{"formula": "MnFePd3Co3", "sg": "P2/m", "xc": "DFT-PBEsol", "D(E) averaged from about 0.2 eV below to about 0.2 eV above EF [states/eV per atom]": 0.955, "electron spin polarization in an energy window around EF [%]": -51.46, "maximum local spin moment [Bohr magnetons]": 3.363}
{"formula": "Sc3C2Br", "sg": "P-3m1", "xc": "DFT (r2SCAN)", "minimum optical phonon frequency ω_min at the Γ point (imaginary modes negative) [cm^-1]": 82.11}
{"formula": "ordered Si0.5Ge0.5", "sg": "Cm", "xc": "PBE+SOC", "remark": "doubtful: it includes the strain energy of another functional's geometry", "E_f [eV per atom]": 0.03}
{"formula": "ZnSnO2", "sg": "P4mm", "case": "at 2 GPa", "xc": "r²SCAN+D3(BJ)", "calculated energy band gap [eV]": 1.39}
{"formula": "WO3", "sg": "P-421m", "xc": "HSE06@PBE", "calculated minimum direct band gap [eV]": 2.797, "observed": "WO3 (P21/c): smallest direct gap = 3.5 eV (direct optical gap, photoelectrochemical)"}
{"formula": "ordered Hg0.25Cd0.75S0.5Se0.5", "sg": "P3m1", "case": "+3% biaxial strain in the (0001) plane", "xc": "DFT (r2SCAN)", "minimum optical phonon frequency ω_min at the Γ point (imaginary modes negative) [cm^-1]": 23.65}
{"formula": "Bi5SbS9", "case": "sheet", "xc": "HSE03", "VBM depth below vacuum [eV]": 6.51}
{"formula": "ordered PbZr0.5Ti0.5O3", "sg": "P4/mmm", "xc": "DFT-PBEsol", "V/N [Å^3/atom]": 13.1}
{"formula": "VTaNbC3", "sg": "P-3m1", "case": "P-3m1 order with 33% unlike pairs", "xc": "PET-MAD-S 1.6 (machine-learned potential)", "E_f [eV per atom]": -0.66}
{"formula": "Ca4SbBiO", "sg": "I4mm", "xc": "MACE-MPA-0 (machine-learned potential)", "second-order elastic constant C44 [GPa]": 29.28}
{"formula": "ordered MoS0.5Se1.5", "case": "free-standing 2D crystal, +3% uniaxial strain along a shortest lattice vector, other dimensions held", "xc": "HSE06@PBE", "calculated energy band gap [eV]": 1.97}
{"formula": "V2H", "sg": "I41/amd", "xc": "DFT (r2SCAN)", "V/N [Å^3/atom]": 9.5}
{"formula": "LiMg3Gd4Cd4", "sg": "Amm2", "xc": "PBE+U", "magnetic moment per atom [Bohr magnetons per atom]": 2.69}
{"formula": "ordered W0.5Mo0.5B2", "sg": "R-3m", "xc": "DFT-PBEsol", "D(E) averaged from about 0.4 eV below to about 0.4 eV above EF [states/eV per atom]": 0.282}
{"formula": "WMoS2Te2", "sg": "P3m1", "case": "at 6 GPa", "xc": "rev-vdW-DF2", "V/N [Å^3/atom]": 19.5}
{"formula": "ScRe6Sn6", "sg": "P6/mmm", "case": "on the lattice of ScMn6Sn6", "xc": "DFT-PBE", "average distance from each atom to its closest neighbor [Å]": 2.757, "average distance from the Re site to its 10 nearest neighbors [Å]": 2.739}
{"formula": "full-Heusler MnPd2Ge", "xc": "DFT-PBEsol", "D(E) averaged from about 0.2 eV below to about 0.2 eV above EF [states/eV per atom]": 0.492, "⟨vF⟩ [10⁵ m/s]": 5.666, "electron spin polarization in an energy window around EF [%]": -11.03, "maximum local spin moment [Bohr magnetons]": 3.764}
{"formula": "MnNiF4", "sg": "Cmmm", "case": "on the lattice of FeNiF4", "xc": "DFT-PBEsol", "average distance from each atom to its closest neighbor [Å]": 1.993, "average distance from the Mn site to its 6 nearest neighbors [Å]": 2.068}
{"formula": "Sn3S4Se2", "sg": "Cm", "xc": "DFT (LDA)", "remark": "doubtful: it includes the strain energy of another functional's geometry", "ΔE relative to the C2/m ordered structure (39% unlike pairs) [meV atom⁻¹]": 0.081}
{"formula": "ordered Sn0.5Si0.25Ge0.25O2", "sg": "Immm", "xc": "DFT-PBEsol", "directionally averaged hole effective mass (harmonic mean) [mₑ]": 1.400}
{"formula": "C14 TaCr2", "xc": "DFT-PBEsol", "remark": "without LO-TO splitting", "highest Γ-point phonon frequency [cm^-1]": 397}
{"formula": "CuCo2AlO4", "sg": "C2/m", "case": "-2% biaxial strain in the (001) plane", "xc": "DFT-PBE", "longest Al–neighbour distance in the first coordination sphere [Å]": 1.843, "strain perpendicular to the (001) plane [%]": 1.999}
{"formula": "cubic CsPbBr3", "sg": "Pm-3m", "xc": "BLYP", "directionally averaged hole effective mass (harmonic mean) [mₑ]": 0.172, "observed": "CsPbBr3 (Pnma): hole mass = 0.26 m_e (angle-resolved photoelectron spectroscopy)"}
{"formula": "RbO", "sg": "F-43m", "xc": "MACE-MPA-0 (machine-learned potential)", "E_f [eV per atom]": -0.68, "observed": "RbO (Immm): formation enthalpy = -1.22 eV/atom (298 K)"}